First-principles data

compound  symmetry  method  remark  result  expt.
Al1 Na3 Ni2 O6  C2/m, no. 12  r²SCAN+U  -  maximum magnetic moment on an individual atom 1.01 μ_B; magnetization 0.00 T; energy advantage of parallel spin alignment over the best alternative arrangement -5 meV per magnetic atom  -
Cr1 O6 Rh1 Te1  P-421m, no. 113  r²SCAN+U  -  maximum magnetic moment on an individual atom 2.40 μ_B; magnetization 0.00 T; energy advantage of parallel spin alignment over the best alternative arrangement -14 meV per magnetic atom  -
MgV4O6  C2/m  r²SCAN+rVV10  -  maximum magnetic moment on an individual atom 1.75 μ_B; magnetization 0.00 T; absolute value of the spin polarization at EF 0.0 %; energy advantage of parallel spin alignment over the best alternative arrangement -203 meV per magnetic atom  -
Cl6 K2 Mn1 Ti1  Pmc21, no. 26  r²SCAN+U  -  maximum magnetic moment on an individual atom 4.47 μ_B; magnetization 0.00 T; energy advantage of parallel spin alignment over the best alternative arrangement -59 meV per magnetic atom  -
Eu2 In1 Na1 S4  I-42m, no. 121  r²SCAN+rVV10  the magnetic order is undecided  maximum magnetic moment on an individual atom 6.85 μ_B; magnetization 0.92 T; absolute value of the spin polarization at EF 100 %; energy advantage of parallel spin alignment over the best alternative arrangement 3 meV per magnetic atom  -
alpha-cobalt metavanadate  C2/m, no. 12  r²SCAN+U  -  maximum magnetic moment on an individual atom 2.57 μ_B; magnetization 0.00 T; energy advantage of parallel spin alignment over the best alternative arrangement -1 meV per magnetic atom  ordered moment = 4.77 μB (for Co, including a large orbital part, at 4 K, by neutron diffraction, on a powder), saturation moment per atom = 0.5 μB (powder, in a saturating field, 2 K, SQUID-VSM)
Mn2 Pt1 Ti1  F-43m, no. 216  DFT (r2SCAN)  -  maximum magnetic moment on an individual atom 3.92 μ_B; magnetization 0.03 T; absolute value of the spin polarization at EF 16 %; energy advantage of parallel spin alignment over the best alternative arrangement -126 meV per magnetic atom  -
Al1 Au2 Gd1  Fm-3m, no. 225  DFT (r2SCAN)  -  maximum magnetic moment on an individual atom 7.07 μ_B; magnetization 0.00 T; absolute value of the spin polarization at EF 0.0 %; energy advantage of parallel spin alignment over the best alternative arrangement -3 meV per magnetic atom  -
Cl2 Eu1 F2 Sr1  P4/nmm, no. 129  DFT (r2SCAN)  -  maximum magnetic moment on an individual atom 6.77 μ_B; magnetization 0.69 T; energy advantage of parallel spin alignment over the best alternative arrangement 0.0 meV per magnetic atom  -
F7 Ir1 Xe1  P1, no. 1  r²SCAN+D4  the magnetic order is undecided  maximum magnetic moment on an individual atom 0.89 μ_B; magnetization 0.15 T; energy advantage of parallel spin alignment over the best alternative arrangement 0.0 meV per magnetic atom  -
Cu3 Ge4 O12 Tc1  R-3, no. 148  DFT (r2SCAN)  -  maximum magnetic moment on an individual atom 1.58 μ_B; magnetization 0.00 T; energy advantage of parallel spin alignment over the best alternative arrangement -76.5 meV per magnetic atom  -
NiO(OH)  Cmc21  DFT (r2SCAN)  the magnetic order is undecided  maximum magnetic moment on an individual atom 0.85 μ_B; magnetization 0.00 T; energy advantage of parallel spin alignment over the best alternative arrangement -1.5 meV per magnetic atom  -